Computed values

## cubic Al4Pd7NiHf4 (P-43m, No. 215)
hybrid DFT (HSE06) results
volume: 16.0 Å3/atom

## AlTi2C MAX phase (P6_3/mmc, No. 194)
DFT (PBEsol) results
volume: 13.6 Å3/atom

## trigonal LuBaP2O8 (P-3m1, No. 164)
MACE-MPA-0 (machine-learned potential) results
volume: 16.3 Å3/atom

## cubic OsLaRa2O6 (Fm-3m, No. 225), +3% equibiaxial strain in (001)
MS1 results
volume: 17.1 Å3/atom

## Zr2PtNiSi4 (Cmc21), +2.25% biaxial strain in the (001) plane
PET-MAD-S 1.6 (machine-learned potential) results
volume: 16.2 Å3/atom

## tetragonal ZnRh5Ni4 (P4/mmm, No. 123)
DFT (r2SCAN) results
volume: 12.5 Å3/atom

## rhombohedral Bi2CaHg2Na2 (R-3m, No. 166), -1% equibiaxial strain in (0001)
DFT (PBEsol) results
volume: 29.0 Å3/atom

## rhombohedral Cu3Co4 (R-3m, No. 166)
EAM (force field) results
volume: 11.4 Å3/atom

## monoclinic C2H12F6N6Ti (C2/m, No. 12), +1.2% equibiaxial strain in (001)
rVV10 results
volume: 9.7 Å3/atom

## rhombohedral B5P2AsSb2 (R3m, No. 160), R3m ordered phase, 25% dissimilar pairs
PET-OMAD-S (machine-learned potential) results
volume: 14.4 Å3/atom

## triclinic C9H11NS3 (P1, No. 1)
r²SCAN+rVV10 results
volume: 10.9 Å3/atom

## tetragonal ZnIr2Zr2 (P4/mbm, No. 127)
MACE-MPA-0 (machine-learned potential) results
volume: 18.3 Å3/atom

## triclinic Cu4W3NbTi4 (P-1, No. 2), at 2.5 GPa
HSE12s results
volume: 14.7 Å3/atom

## monoclinic Ga2ZnAg2S5 (Cm, No. 8), -0.5% equibiaxial strain in (001)
PET-MAD-S 1.6 (machine-learned potential) results
volume: 21.0 Å3/atom

## L10 HgPd
DFT (r2SCAN) results
volume: 17.7 Å3/atom
experimental value: volume 16.95 Å³/atom (diffraction)

## rhombohedral CrZr4N5 (R-3m, No. 166)
DFT (PBEsol) results
volume: 11.1 Å3/atom

## trigonal Ga2ScLuO6 (P-3, No. 147)
DFT (PBEsol) results
volume: 11.3 Å3/atom

## orthorhombic MoLaN3 (Ama2, No. 40)
PET-OMAD-S (machine-learned potential) results
volume: 16.7 Å3/atom

## orthorhombic Mo2W3 (Fmmm, No. 69), -0.75% axial strain in the [001] direction
DFT (LDA) results
volume: 15.3 Å3/atom

## Hf3PbC2 (P63/mmc)
DFT (r2SCAN) results
volume: 16.0 Å3/atom

## NbSe (P4/nmm)
DFT (LDA) results
remark: doubtful: it relaxed to a cell whose proportions differ from the given one's by over 8%
volume: 17.1 Å3/atom

## rhombohedral Nb4HfC5 (R-3m, No. 166)
DFT (PBEsol) results
volume: 11.2 Å3/atom

## Ni2CuIn (P4/mmm)
DFT (PBEsol) results
volume: 12.8 Å3/atom

## monoclinic NbHf2ScC4 (P2/m, No. 10)
DFT (r2SCAN) results
volume: 12.1 Å3/atom